DFT results

Compound	Symmetry	Case	Theory	Cell volume per atom [Å^3/atom]	expt.
Pt1 W1	Pmma, orthorhombic	-	SevenNet-l3i5 (machine-learned potential)	15.6	-
tetragonal NbRu	-	-	DFT (PBE)	15.9	volume 15.21 Å³/atom (diffraction)
Al2Hf2O7	C2/m	-	vdW-DF-C09	11.9	-
Hg3 Se1 Te2	P-3m1, trigonal	-	SevenNet-l3i5 (machine-learned potential)	27.6	-
YBaCuRuO5	P4mm	+0.8% biaxial strain in the (001) plane	PET-OMat-S (machine-learned potential)	13.4	-
ordered Si0.5Ge0.3Sn0.2	R3m, rhombohedral	at 1 GPa	PET-OMAD-S (machine-learned potential)	22.9	-
CaIn2Te4	I-4	-	AM05	35.3	-
Ag5 As1 Br2	R-3m, rhombohedral	at 1 GPa	DFT (PBEsol)	21.8	-
Pb3 Se2 Te1	C2/c, monoclinic	-	MACE-MPA-0 (machine-learned potential)	32.0	-
ordered HfSn0.5Si0.25Ge0.25O4	P-4m2, tetragonal	-1.6% uniaxial strain along [110]	SevenNet-l3i5 (machine-learned potential)	12.3	-
Ba3 S6 W1	Fm-3m, cubic	at 1.5 GPa	r2SCAN meta-GGA	28.3	-
Co3 Mg3 Mn1 O8	R-3m, rhombohedral	-	PBE+U	10.2	-
L12 Fe3Ga	Pm-3m	-	DFT (PBEsol)	11.7	volume 12.45 Å³/atom (diffraction)
L10 NiFe	P4/mmm, tetragonal	-0.5% uniaxial strain along [100]	DFT (PBE)	11.3	unstrained NiFe (P4/mmm): volume 11.49 Å³/atom (diffraction)
FeCoPdNi	Pmmm	+1.5% uniaxial strain along [010]	DFT (PBE)	12.4	-
rutile VO2	-	spins alternating (001) planes	DFT (PBEsol)	9.6	VO2 (P42/mnm): volume 9.77 Å³/atom (diffraction)